DFT results

SrAs2O6 (P-31m), 7.5 GPa / DFT-PBEsol / mean atomic volume: 11.9 Å³ per atom
In3Ga5Sb5As3 (Pmm2), +1% biaxial strain in the (100) plane / DFT-PBEsol / mean atomic volume: 28.8 Å³ per atom
C5H7N3O3 (P2_1/c) / optB88-vdW / mean atomic volume: 8.8 Å³ per atom [experimental value: volume 9.69 Å³/atom (200 K, diffraction)]
palladium monotelluride (PdTe) (P6_3mc) / DFT-r2SCAN / mean atomic volume: 26.3 Å³ per atom [experimental value: PdTe (P63/mmc): volume 21.17 Å³/atom (diffraction)]
calcium selenide (CaSe) (P6_3/mmc) / TM / mean atomic volume: 26.2 Å³ per atom
Ta4Cu5 (I4/mmm) / DFT-r2SCAN / mean atomic volume: 14.8 Å³ per atom
SnCdSSe (P2/m) / MS-B86bl / mean atomic volume: 24.2 Å³ per atom
MnAl12 (Im-3), 10 GPa / OFR2 / mean atomic volume: 14.3 Å³ per atom
cadmium zirconate (CdZrO3) (Pnma), 5 GPa / DFT-r2SCAN / mean atomic volume: 12.4 Å³ per atom
Cs3AuGe4 (Pmmn) / LAK / mean atomic volume: 38.3 Å³ per atom [experimental value: volume 35.69 Å³/atom (diffraction)]
oxammite (C2H10N2O5), 8 GPa / rVV10 / mean atomic volume: 6.7 Å³ per atom [experimental value: C2H10N2O5 (P21212) at ambient pressure: volume 8.30 Å³/atom (diffraction)]
ordered VAuAl1.5Ga0.5 (Fmmm) / PET-MAD-S 1.6 (machine-learned potential) / mean atomic volume: 14.8 Å³ per atom